DFT results

La2TaNbO8 (space group #5) (ε_biax = -0.75% in the (100) plane) was studied in DFT (PBEsol), where its volume equals 13.4 Å³ per atom. cubic perovskite LaAlO3 (uniaxially strained by -1.5% along [110]) was studied in PBE+D3(BJ), where its calculated band gap equals 3.17 eV. As measured, unstrained LaAlO3 (amorphous) has a band gap of 5.6 eV. Within PBE+U, CoOsO4 (space group #12) is found to have a magnetic moment of 0.44 μB per atom. Within DFT (PBE), Ba2NbSnO6 (space group #25) is found to have a density of 6.449 g/cm³, a mean distance to the nearest neighbour of 2.205 Å, a lattice constant a of 4.195 Å, a lattice constant b of 8.467 Å, a lattice constant c of 4.221 Å and a mean distance from the Nb site to its 5 nearest neighbours of 2.021 Å. wurtzite GaN (space group #186) was studied in r2SCAN meta-GGA, where its bulk modulus equals 199 GPa. In experiments on it, the bulk modulus is 180 GPa. Within DFT (PBEsol), KLiH2S2 (space group P-4m2) (at 4 GPa) is found to have an electron effective mass of 0.47 electron masses. Bi2Te (space group #164) was studied in PET-OMat-S (machine-learned potential) (remark: doubtful: it includes the strain energy of another functional's geometry), where its formation energy equals -0.09 eV per atom. Within PET-OMAD-S (machine-learned potential), ZrTiVN3 (space group #164) (ordered, space group P-3m1, 0% unlike pairs) is found to have a formation energy of -1.65 eV per atom. Mn2Ni4ZnGe (space group #12) (uniaxially strained by +1.2% along [001]) was studied in DFT-LDA, where its density of states within about 0.2 eV of the Fermi level equals 0.507 states/eV per atom, its spin polarisation near the Fermi level equals -5.36 % and its largest spin moment on one atom equals 3.451 μB. Within DFT (PBE), β-Zn2P2O7 (space group #12) (external pressure of 3 GPa) is found to have a hole mass (harmonic mean over directions) of 1.398 m_e. GaAl3PAs3 (space group #6) was studied in DFT (PBEsol), where its formation energy equals -0.43 eV per atom. Within r2SCAN meta-GGA, CsOs2O6 (space group #227) (external pressure of 9 GPa) is found to have a calculated band gap of 0.00 eV. Measurements on CsOs2O6 (β-pyrochlore, Fd-3m) at ambient pressure find a band gap of 0 eV (a metal, no gap). Within SevenNet-l3i5 (machine-learned potential), H3Cu2O3Br (space group #166) is found to have a formation energy of -0.72 eV per atom. Measurements on CuBr2(Cu(OH)2)3 (phase not stated) find a formation enthalpy of -378.1 kcal/mol (single crystal, 298 K). ZnGeN2 (space group #187) was studied in optB88-vdW, where its density of states within about 0.2 eV of the Fermi level equals 0.491 states/eV per atom. Co3SeSn2S (space group #160) was studied in RPBE, where its magnetic moment equals 0.12 μB per atom. ordered WSe0.5Te1.5 (space group #156) was studied in PBE+D3(BJ), where its lowest optical phonon at the zone centre (negative if imaginary) equals 27.92 cm⁻¹. Within HSE06@PBE, Na2SeO (space group #157) (with the lattice vectors of Na2SO) is found to have a calculated smallest direct gap of 2.276 eV. Sc4AlGaN6 (space group #129) (ε_biax = -0.75% in the (100) plane) was studied in DFT (PBEsol) (remark: doubtful: the gap is so narrow that the bands may be crossed or inverted), where its calculated smallest direct gap equals 0.130 eV. Within DFT (PBE), BaSnO2Te (space group #123) is found to have a lowest optical phonon at the zone centre (negative if imaginary) of -125.9 cm⁻¹. Within DFT (PBE), SrSc2TiO6 (space group R32) (on the lattice of BaSc2TiO6) is found to have a calculated smallest direct gap of 2.358 eV. Within LDA (VWN), Co3NiCu3In (space group P-6m2) is found to have a magnetic moment of 0.58 μB per atom. Within PET-MAD-S 1.6 (machine-learned potential), ZnSnN2 (space group #160) is found to have a volume of 13.6 Å³ per atom. ordered ZnS0.5Se0.5 (space group #156) (ε_biax = +2.4% in the (0001) plane) was studied in DFT (PBEsol), where its lowest optical phonon at the zone centre (negative if imaginary) equals 40.19 cm⁻¹, its mean electronic relative permittivity equals 6.778 and its long-wavelength refractive index (mean over directions) equals 2.603. Within DFT-LDA, 2H-CuInO2 is found to have a shear modulus (Hill average) of 31.53 GPa, a Young's modulus (Hill average) of 88.12 GPa, an elastic constant C11 of 186.2 GPa, an elastic constant C12 of 87.95 GPa and an elastic constant C13 of 117.0 GPa. Within DFT-LDA, Mn5Si3-type Nb5Si3 (ε_biax = -3% in the (11-20) plane) (remark: doubtful: the average over energy may be far from the value at the Fermi level itself, and can even change the other way) is found to have a density of states within about 0.4 eV of the Fermi level of 0.671 states/eV per atom. anatase-type SnO2 (space group I41/amd) (+2.4% biaxial strain in the (001) plane) was studied in r2SCAN meta-GGA, where its lowest optical phonon at the zone centre (negative if imaginary) equals 146.5 cm⁻¹, its mean electronic relative permittivity equals 3.848 and its long-wavelength refractive index (mean over directions) equals 1.962. Measurements on unstrained SnO2 (P42/mnm) find an electronic permittivity of 4.05 (average over crystal directions). Measurements on unstrained SnO2 (tetragonal, P42/mnm) find a refractive index of 1.997 (293 K). α-V2O5 was studied in AM05 (remark: doubtful: it includes the strain energy of another functional's geometry), where its formation energy equals -2.34 eV per atom. In the lab, V2O5 (Pmmn) shows a formation enthalpy of -1558 kJ/mol (orthorhombic, 298 K). Within PBE+D3, Al3PAs2 (space group #44) (uniaxially strained by -1.5% along [010]) is found to have an electron effective mass of 0.32 electron masses. Within WC, Pt (space group Fm-3m) is found to have a density of states within about 0.2 eV of the Fermi level of 1.803 states/eV per atom and a mean Fermi velocity of 4.335 10⁵ m/s. Within DFT-LDA, hexagonal K3Sb is found to have a volume of 39.2 Å³ per atom. As measured, it has a volume of 42.02 Å³/atom (diffraction). Within HSE06@PBE, Na2PdC2 (space group P-3m1) (+2% biaxial strain in the (0001) plane, other dimensions held) is found to have a calculated smallest direct gap of 1.697 eV. Experimentally, unstrained Na2PdC2 (P-3m1) has a smallest direct gap of 2.09 eV (powder, diffuse reflectance). PtS2 (space group #164) (+1.6% (0001) biaxial strain, out-of-plane dimension fixed) was studied in GFN1-xTB (tight binding), where its energy relative to the unstrained cell equals 4.384 meV/atom and its mean in-plane stress, positive in tension equals 2.697 GPa.